r2SCAN meta-GGA run on Zr2GeC [R3m] finished: density of states within about 0.2 eV of the Fermi level = 0.436 states/eV per atom, mean Fermi velocity = 5.343 10⁵ m/s
HSE06 hybrid DFT run on Ge2Pb7C [R3m] finished: calculated band gap = 0.00 eV
DFT (PBEsol) run on L12 Al3Y [Pm-3m] (remark: without LO-TO splitting) finished: top optical phonon = 298 cm-1
DFT-LDA run on InAl2BN4 [P-42m], at 7.5 GPa finished: calculated smallest direct gap = 2.247 eV
DD-r2SCANH run on Bi6Ca4O13 [Amm2], under an applied pressure of 5 GPa finished: calculated smallest direct gap = 3.523 eV; vs lab value: Bi6Ca4O13 (Amm2) at ambient pressure: band gap = 2.82 eV (powder, diffuse reflectance)
SevenNet-0 (machine-learned potential) run on Ga4GeP2Se [I-42m] finished: lowest optical phonon at the zone centre (negative if imaginary) = 76.72 cm⁻¹
HSE06 hybrid DFT run on GaCuCl4 [I-4] finished: calculated band gap = 3.90 eV
HSE06 hybrid DFT run on AlSc2N3 [I4/mmm], under an applied pressure of 1.5 GPa finished: lattice constant a = 3.104 Å, lattice constant c = 12.96 Å, density = 4.227 g/cm³, mean distance to the nearest neighbour = 2.082 Å, shortest distance from N to its first shell of neighbours = 2.060 Å, longest distance from N to its first shell of neighbours = 2.317 Å